CsAgSnCl₆ (space group P312, No. 149) / LDA / V/N: 32 Å^3/atom
Ta5Ru (space group Cmmm), +4.5% uniaxial strain along [100] / r²SCAN / density of states within about 0.2 eV of the Fermi energy: 0.722 states/eV per atom / strain energy E_s: 22.35 meV per atom / applied uniaxial stress (σ > 0 for tension): 9.562 GPa
Ga₂Se₂Te (space group I4₁md, No. 109), +3% isotropic strain within the (100) plane / GGA-PBEsol (remark: without LO-TO splitting) / maximum zone-center phonon frequency (no LO-TO splitting): 278 1/cm
δ-Al₃Ni₂ (space group P-3m1, No. 164), uniaxial strain ε = -1% along [11-20] / r2SCAN+rVV10 / density of states within about 0.2 eV of the Fermi energy: 0.237 states/eV per atom
FeIn₃ (space group P4₂/mnm, No. 136) / PET-OMat-S (machine-learned potential) / C44: 52.83 GPa / isotropic Poisson ratio (VRH): 0.278 / longitudinal acoustic velocity (polycrystalline average): 4.066 km s⁻¹ / transverse elastic wave velocity in the polycrystal: 2.256 km s⁻¹ / Θ_D (elastic): 270.1 K
Cs₂SrZnBr₆ (space group Fm-3m, No. 225) / HSE (remark: without LO-TO splitting) / maximum zone-center phonon frequency (no LO-TO splitting): 173 1/cm
2H beta-CuCNS / WC / computed minimum direct energy gap: 2.287 eV [experimental value: CuCNS (rhombohedral beta-CuCNS, R3m): smallest direct gap = 3.84 eV (film, UV-vis absorption)]
germanium(IV) sulfide (space group Fdd2, No. 43) / GGA-PBEsol / V/N: 27 Å^3/atom [experimental value: volume = 24.82 Å³/atom (diffraction)]
KLi₂As (space group R3m, No. 160) / B3LYP / computed minimum direct energy gap: 1.350 eV
BeZn₂STe₂ (space group P6₃mc, No. 186) / TASK / hole effective mass m_h* harmonically averaged over directions: 0.351 m0
MgPb4Se3S2 (space group Immm) / GGA-PBEsol (remark: doubtful: the gap is so narrow that the bands may be inverted) / CBM effective mass: 0.18 m0
Cd₃Ga₂ (space group P-3m1, No. 164) / LDA / density of states within about 0.2 eV of the Fermi energy: 0.320 states/eV per atom / C11: 64.32 GPa / C12: 58.50 GPa / C13: 45.10 GPa / C33: 74.99 GPa / C44: 0.96 GPa
Cs₂SCl₄Br₂ (space group I4/mmm, No. 139) / HSE / formation energy from the elements: -1.0 eV/atom
PbHg₃ZnS₅ (space group R3m, No. 160) / r²SCAN / CBM effective mass: 0.10 m0
GeSi5C2 (space group Pmm2) / HSE (remark: without LO-TO splitting) / maximum zone-center phonon frequency (no LO-TO splitting): 697 1/cm
ZnMoN₂ (space group P6₃/mmc, No. 194), +1% isotropic strain within the (0001) plane / HSE / computed minimum direct energy gap: 2.357 eV